Computed values

According to r²SCAN, triclinic Na7AgB4O10 in P1, no. 1 (remark: doubtful) has a harmonic mean of the directional hole effective masses of 8.536 m0.
At the GGA-PBEsol level, tetragonal TiAuCu2 in P4/mmm, no. 123 shows a magnetic moment of 0.13 Bohr magnetons per atom.
At the GW (G0W0 from PBE) level, rock-salt LiI (under biaxial strain of -2% in the (001) plane) shows a theoretical direct band gap of 6.192 eV. In the lab, unstrained LiI (Fm-3m) shows an optical gap of 5.94 eV (lowest exciton peak).
At the GGA-PBEsol level, orthorhombic PtPdSi in Amm2, no. 38 (under biaxial strain of +1.6% in the (001) plane) shows a theoretical energy band gap of 0.00 eV.